Calculated properties

tetragonal zinc aluminum selenide (ZnAl2Se4) (P-42m), +1.5% uniaxial strain along [110], other dimensions held
functional: hybrid DFT (HSE06)
remark: doubtful: the differences between the cells may be largely numerical noise or rounding
calculated E_gap: 2.90 eV
experiment: ZnAl2Se4 (I-4): band gap 3.52 eV (at 13 K, by optical spectroscopy, on a single crystal)

tetragonal ScCuMnGe2 (I-4m2), on the lattice of YCuMnGe2
functional: DFT (PBEsol)
remark: without LO-TO splitting
highest-frequency Γ mode without LO–TO splitting: 258 1/cm

monoclinic Cd2Si2PAs3 (C2)
functional: hybrid DFT (HSE06)
average distance d_avg from As to the 4 nearest atoms: 2.505 Å

orthorhombic gallium vanadate (GaVO4) (Cmcm)
functional: SCAN+rVV10
mean atomic volume: 11.3 Å3/atom

tetragonal HfTiMoPd (P4mm)
functional: DFT (r2SCAN)
ρλ perpendicular to the c-axis: 10.92 10⁻¹⁶ Ω m²
product of resistivity and electron mean free path along the c direction: 19.25 10⁻¹⁶ Ω m²

tetragonal Hf3TaC2N2 (P4/mmm)
functional: PET-OMat-S (machine-learned potential)
mean atomic volume: 11.8 Å3/atom

rhombohedral NaLiSe (R-3m)
functional: mTASK
harmonic average of the effective mass of holes over crystal directions: 0.949 m_e

monoclinic AlB3NAs3 (Pm)
functional: SCAN
near-Fermi-level density of states (DOS, window half-width ≈ 0.2 eV): 0.214 states/eV per atom

ScLaO3 (C2/c)
functional: MACE-MPA-0 (machine-learned potential)
shear modulus (VRH average): 72.77 GPa
Young's modulus (Voigt–Reuss–Hill average): 186.0 GPa
highest Γ-point phonon frequency of the simulation cell: 661.7 1/cm
Poisson's ratio (Hill): 0.278
longitudinal wave speed cL in a polycrystal: 6.458 km/s
polycrystalline transverse sound velocity: 3.580 km/s

rhombohedral Mg2Zn3S4Te (R3m), -0.75% biaxial strain in the (0001) plane
functional: DFT (r2SCAN)
mean atomic volume: 22.4 Å3/atom

monoclinic LuScAu2O6 (P2/m), +4.5% biaxial strain in the (100) plane, other dimensions held
functional: DFT (PBEsol)
min. optical phonon freq. at Γ (imag. as negative): -49.11 1/cm

Ba4SSe3 (R-3m)
functional: DFT (r2SCAN)
min. optical phonon freq. at Γ (imag. as negative): 49.17 1/cm
direction-averaged optical dielectric constant: 4.667
n∞ (orientational average): 2.160
Δn (ne − no): -0.001

rhombohedral InGaAl3N5 (R3m), -1.5% biaxial strain in the (0001) plane
functional: DFT (r2SCAN)
min. optical phonon freq. at Γ (imag. as negative): 75.15 1/cm
κl,avg (300 K): 93.29 W/(m·K)
in-plane (⊥ c) lattice thermal conductivity at room temperature: 122.6 W/(m·K)
mean phonon thermal conductivity κph at room temperature, excluding phonon-isotope scattering: 96.35 W/(m·K)

orthorhombic Fe3NiB2 (Fmm2)
functional: DFT (PBEsol)
bulk modulus B0: 260 GPa

rhombohedral NaBa2TlI6 (R3)
functional: r2SCAN+D4
mean atomic volume: 48.3 Å3/atom

K2CdBr2Cl2 (C2/m), -0.75% biaxial strain in the (001) plane
functional: DFT (r2SCAN)
min. optical phonon freq. at Γ (imag. as negative): 53.31 1/cm

tetragonal ZrZn5Ga (P4/mmm)
functional: DFT (PBEsol)
near-Fermi-level density of states (DOS, window half-width ≈ 0.2 eV): 0.536 states/eV per atom

CdGdPtGe2 (F222)
functional: hybrid DFT (HSE06)
near-Fermi-level density of states (DOS, window half-width ≈ 0.4 eV): 0.193 states/eV per atom
DOS spin polarization near EF: -4.05 %
maximum local spin moment: 7.144 μ_B

trigonal aluminum antimonate (AlSbO4) (P3121)
functional: hybrid DFT (HSE06)
calculated Eg (direct): 4.777 eV

LaPt3Al2 (P6/mmm), +2.25% shear strain between [0001] and [11-20]
functional: DFT (r2SCAN)
remark: without LO-TO splitting
highest-frequency Γ mode without LO–TO splitting: 372 1/cm

tetragonal ZrAgZnIn (P4mm)
functional: HISS
min. optical phonon freq. at Γ (imag. as negative): 87.81 1/cm

orthorhombic barium peroxide (BaO2) (Immm)
functional: mBEEF
mean atomic volume: 18.7 Å3/atom
experiment: BaO2 (I4/mmm): volume 16.33 Å³/atom (diffraction)

trigonal MoGe2C3 (P3m1), on the lattice of MoSi2C3
functional: PET-OMat-S (machine-learned potential)
remark: without LO-TO splitting
highest-frequency Γ mode without LO–TO splitting: 792 1/cm

tetragonal NbMoN (P4/nmm)
functional: SevenNet-l3i5 (machine-learned potential)
mean atomic volume: 12.8 Å3/atom